{"compound": "Rb2CuBi", "space_group": "Cmcm", "method": "hybrid DFT (HSE06)", "computed direct gap Eg,dir [eV]": 1.216}
{"compound": "rhombohedral CGe3", "space_group": "R-3m", "method": "DFT (r2SCAN)", "volume [Å³/atom]": 17.3}
{"compound": "tetragonal AlCu2InSe4", "space_group": "I-4", "system": "(001)-plane biaxial strain: +1.5%, cell clamped out of plane", "method": "DFT (PBEsol)", "strain energy Es [meV/atom]": 4.462, "mean in-plane stress (negative in compression) [GPa]": 2.037}
{"compound": "orthorhombic NbTa5", "space_group": "Cmmm", "method": "HSE12s", "remark": "without LO-TO splitting", "highest-frequency Γ mode without LO–TO splitting [cm⁻¹]": 199}
{"compound": "monoclinic C4S6", "space_group": "P21/c", "method": "DSH", "computed direct gap Eg,dir [eV]": 2.987}
{"compound": "tetragonal La2OSn2Y2", "space_group": "I4/mmm", "method": "hybrid DFT (HSE06)", "remark": "doubtful: it includes the strain energy of another functional's geometry", "E_f [eV/atom]": -1.54}
{"compound": "hexagonal delafossite CuO2Sc", "system": "applied [0001]–[11-20] shear of +1.12%", "lab value": "unstrained CuO2Sc (3-layer polytype, R-3m): optical gap = 3.88 eV (powder, UV-vis absorption spectra)", "method": "hybrid DFT (HSE06)", "computed direct gap Eg,dir [eV]": 3.772}
{"compound": "trigonal CSiSn2", "space_group": "P3m1", "method": "PBEsol+D3", "electronic density of states near the Fermi level (within about 0.4 eV) [states/eV per atom]": 0.195}
{"compound": "tetragonal MnV2", "space_group": "I4/mmm", "method": "hybrid DFT (HSE06)", "electronic density of states near the Fermi level (within about 0.2 eV) [states/eV per atom]": 0.368, "average band velocity magnitude at EF [10⁵ m/s]": 5.933, "isotropic shear modulus μ (Hill approximation) [GPa]": 128.6, "aggregate Young's modulus Y (VRH) [GPa]": 329.4, "elastic stiffness constant C11 [GPa]": 480.7, "elastic stiffness constant C12 [GPa]": 136.9}
{"compound": "Mo2TaW2N5", "space_group": "P3m1", "method": "hybrid DFT (HSE06)", "computed bandgap [eV]": 0.00}
{"compound": "tetragonal IrMo", "space_group": "P4/mmm", "system": "using the VIr cell parameters", "method": "optB88-vdW", "electronic density of states near the Fermi level (within about 0.2 eV) [states/eV per atom]": 0.466, "average band velocity magnitude at EF [10⁵ m/s]": 7.926}
{"compound": "Nb5Ti", "space_group": "C2/m", "method": "DFT (PBEsol)", "electronic density of states near the Fermi level (within about 0.2 eV) [states/eV per atom]": 1.565, "isotropic shear modulus μ (Hill approximation) [GPa]": 26.72, "aggregate Young's modulus Y (VRH) [GPa]": 76.14, "Voigt-Reuss-Hill Poisson ratio ν_VRH": 0.424, "polycrystalline P-wave velocity [km/s]": 4.986, "transverse acoustic velocity vT in polycrystalline form [km/s]": 1.807}
{"compound": "tetragonal Mo2V", "space_group": "I4/mmm", "method": "DFT (r2SCAN)", "cell parameter a [Å]": 3.092, "c [Å]": 9.269, "ρ [g/cc]": 9.101, "mean nearest-neighbour distance [Å]": 2.672}
{"compound": "tetragonal CdGeK2S4", "space_group": "I-4", "method": "MACE-MPA-0 (machine-learned potential)", "E_f [eV/atom]": -0.85}
{"compound": "In4AlP4As", "space_group": "Imm2", "system": "-1.5% biaxial strain in the (010) plane", "method": "r²SCANh", "computed bandgap [eV]": 1.74}
{"compound": "MgTiF6", "space_group": "Fm-3m", "system": "on the lattice of MgZrF6", "method": "DFT (PBEsol)", "static dielectric constant ε0": 9.4}
{"compound": "monoclinic Ag2BrF4Na3", "space_group": "Cm", "method": "hybrid DFT (HSE06)", "E_f [eV/atom]": -1.87}
{"compound": "tetragonal AgAu3Ca8", "space_group": "P422", "method": "hybrid DFT (HSE06)", "volume [Å³/atom]": 30.7}
{"compound": "orthorhombic HgPbS2", "space_group": "Pmc21", "method": "r²SCAN+rVV10", "E_f [eV/atom]": -0.38}
{"compound": "tetragonal AgTeTl", "space_group": "P4/nmm", "lab value": "AgTeTl (Pnma): formation enthalpy = -62.8 kJ/mol (298 K, EMF)", "method": "MACE-MPA-0 (machine-learned potential)", "E_f [eV/atom]": -0.24}
{"compound": "hexagonal PdSbSr", "space_group": "P63/mmc", "method": "optB88-vdW", "lowest q = 0 optical phonon frequency ν_opt (minus sign if imaginary) [cm⁻¹]": 47.51}
{"compound": "orthorhombic Ag2Br4CsLi", "space_group": "I222", "method": "DFT (PBEsol)", "average electron effective mass [m_0]": 0.50}
{"compound": "tetragonal La3Sb4Sc4Y", "space_group": "I4mm", "system": "applied [001]–[100] shear of +5.4%", "method": "r²SCAN+SOC", "electronic density of states near the Fermi level (within about 0.4 eV) [states/eV per atom]": 0.972, "strain energy Es [meV/atom]": 8.433, "shear stress [GPa]": 1.748}
{"compound": "trigonal AgAl4Cu", "space_group": "P3m1", "method": "DFT-LDA", "remark": "doubtful", "electronic density of states near the Fermi level (within about 0.2 eV) [states/eV per atom]": 0.344}